At the HSE06 level, tetragonal NaAlC in No. 129 shows a calculated band-gap energy of 2.84 eV.
Experimentally, TiO2 (P42/mnm) has a band gap of 2.98 eV (powder, diffuse reflectance). According to r2SCANh, rutile TiO2 has a calculated band-gap energy of 3.10 eV.
According to r2SCAN+rVV10, Ta4HgSe in Pmma has a calculated band-gap energy of 0.00 eV.
According to HSE06, trigonal Mg3Al6Mo4Se6S14 in No. 143 has a calculated band-gap energy of 0.59 eV.
At the DD-RSH-CAM with spin-orbit coupling level, SrBAsO5 in P31 shows a calculated band-gap energy of 8.22 eV.
According to r2SCAN+U, monoclinic NiC2O4 in No. 14 has a calculated band-gap energy of 3.81 eV.
At the HSE06 level, monoclinic Nb3O4(PO4)2F in No. 14 shows a calculated band-gap energy of 3.94 eV.
According to HSE06, rhombohedral Sr2MoH6 in No. 166 has a calculated band-gap energy of 1.11 eV.
According to HSEsol, orthorhombic AgScBr4 in No. 65 has a calculated band-gap energy of 2.58 eV.
At the HSE06 level, tetragonal Cs2SnTeS4 in No. 140 shows a calculated band-gap energy of 2.27 eV.
According to r2SCAN, hexagonal Au2Ta12N11 in No. 194 has a calculated band-gap energy of 0.00 eV.
According to HSE06, monoclinic Li2ZnGeO4 in No. 7 has a calculated band-gap energy of 5.09 eV.
At the HSE06 level, triclinic Ru11TcO47Br in No. 1 shows a calculated band-gap energy of 2.80 eV.
According to r2SCAN, tetragonal SrThSc2IrGeN in No. 129 has a calculated band-gap energy of 0.00 eV.
At the r2SCAN level, Zr4Mn3Fe3Ni2 in Amm2 shows a calculated band-gap energy of 0.00 eV.
At the HSE06 level, MgCdZn2S4 in I-4 shows a calculated band-gap energy of 3.27 eV.
According to PBEsol, rhombohedral HgIn14Se14 in No. 146 has a calculated band-gap energy of 0.84 eV.
According to r2SCAN, Rb6Al3H4F11 in P4/mmm has a calculated band-gap energy of 3.34 eV.
When GaTaO4 (P2/c) is measured, the band gap is 4.61 eV (powder, diffuse reflectance). At the r2SCAN level, orthorhombic GaTaO4 in No. 60 shows a calculated band-gap energy of 3.55 eV.
According to r2SCAN+rVV10, tetragonal CsRh2In2 in No. 129 has a calculated band-gap energy of 0.00 eV.
At the HSE06 level, Cu2WTe4 in I-42m shows a calculated band-gap energy of 1.18 eV.
At the r2SCAN+rVV10 level, PdHfF8 in C2/c shows a calculated band-gap energy of 2.04 eV.
At the HSE06 level, monoclinic Sc7VO12 in No. 15 shows a calculated band-gap energy of 3.56 eV.
At the HSE06 level, cubic Li2PdS in No. 216 shows a calculated band-gap energy of 0.17 eV.